DFT results

[SCAN+rVV10] In3Al2As5 [R3m], at 1 GPa: V/N = 25 Å³ per atom
[rev-vdW-DF2] TaRb2SBr5 [I4mm]: V/N = 32 Å³ per atom
[SevenNet-l3i5 (machine-learned potential)] Cu5ScS [P4/mmm]: V/N = 14 Å³ per atom
[DFT-PBEsol] Au4RhMg2 [I4/mmm]: V/N = 18 Å³ per atom
[MACE-MPA-0 (machine-learned potential)] pyrite-type PtN2, +0.75% [001] uniaxial strain: V/N = 10 Å³ per atom
[BEEF-vdW] ordered RhSn1.5Ge0.5 [Fmm2]: V/N = 20 Å³ per atom
[GFN1-xTB (tight binding)] hexagonal diamond Sn [P63/mmc], -1.5% biaxial strain in the (0001) plane: V/N = 34 Å³ per atom [experimental value: unstrained Sn (I41/amd): volume = 27.06 Å³/atom (298 K, diffraction)]
[DFT-HSE06] B20 NiSi [P213], -2.4% uniaxial strain along [111]: V/N = 11 Å³ per atom [experimental value: unstrained NiSi (Pnma): volume = 12.10 Å³/atom (diffraction)]
[DFT-HSE06] V2CuTe4 [C2/m]: V/N = 23 Å³ per atom
[DFT-HSE06] AuSn [P6/mmm] (remark: doubtful: it relaxed to a cell whose proportions differ from the given one's by over 8%): V/N = 24 Å³ per atom [experimental value: AuSn (P63/mmc): volume = 22.35 Å³/atom (diffraction)]
[PET-OMAD-S (machine-learned potential)] TlKBr2 [P4/mmm]: V/N = 35 Å³ per atom
[DFT (LDA)] ZnNiP [I4/mmm]: V/N = 12 Å³ per atom
[DFT-PBEsol] Y3Cu2Al [P4/mmm]: V/N = 21 Å³ per atom
[PBE0-1/3] ordered Cd0.5Zn0.5SnAs2 [I-4], under 4.5 GPa pressure: V/N = 25 Å³ per atom
[optB88-vdW] A-type La2O3, +1.5% [11-20] uniaxial strain: V/N = 17 Å³ per atom [experimental value: unstrained La2O3 (Ia-3): volume = 18.62 Å³/atom (diffraction)]
[DFT-PBEsol] InTi3 [P4/mmm]: V/N = 18 Å³ per atom
[DFT (LDA)] ordered Mg0.5Cd0.25Zn0.25O [P-4m2], (001) in-plane biaxial strain of +3%: V/N = 13 Å³ per atom
[vdW-DF-C09] ordered Mg0.5Zn0.5O [P-4m2], (001) in-plane biaxial strain of +1%: V/N = 12 Å³ per atom
[rSCAN] L12 SnPd3 [Pm-3m], (110) in-plane biaxial strain of +2%: V/N = 16 Å³ per atom [experimental value: unstrained SnPd3 (Pm-3m): volume = 15.71 Å³/atom (diffraction)]
[LDA+U] Cu2ZnSiSe2Te2 [Fmm2], -2% uniaxial strain along [001]: V/N = 23 Å³ per atom
[DFT-PBEsol] LaYTa2O8 [P2]: V/N = 13 Å³ per atom
[DFT-r2SCAN] Rb2AsPS4 [P1]: V/N = 31 Å³ per atom
[DFT-r2SCAN] Cu3Pt [Pmmm]: V/N = 13 Å³ per atom
[MACE-MPA-0 (machine-learned potential)] CuLaCa [Cmcm]: V/N = 31 Å³ per atom
[DFT-HSE06] NiAsSe [Pmn21]: V/N = 17 Å³ per atom [experimental value: NiAsSe (P213): volume = 16.66 Å³/atom (diffraction)]
[r2SCAN+SOC] Al4LuY3 [Im-3m]: V/N = 23 Å³ per atom
[DFT-r2SCAN] AuSiAs [R3m]: V/N = 23 Å³ per atom
[DFT-r2SCAN] PtNiTi2 [P4mm]: V/N = 15 Å³ per atom
[r2SCAN+rVV10] GaAl2B6 [R-3m]: V/N = 9 Å³ per atom
[DFT (LDA)] Al3AsSb2 [P3m1], -1.6% biaxial strain in the (0001) plane: V/N = 26 Å³ per atom
[AM05] GaAuMg2Se4 [I-42m], under 4 GPa pressure: V/N = 24 Å³ per atom
[DFT-r2SCAN] TiZrMo2Si2 [I4mm]: V/N = 16 Å³ per atom